When β-manganese pyrovanadate [C2/m] (-2.4% (001) biaxial strain) is calculated with r2SCAN+rVV10, the maximum local spin moment is 4.060 Bohr magnetons. In experiments on unstrained Mn2V2O7 (alpha, triclinic, P-1), the ordered moment is 5.19 μB (single crystal, for Mn, 4 K, single-crystal neutron diffraction refinement).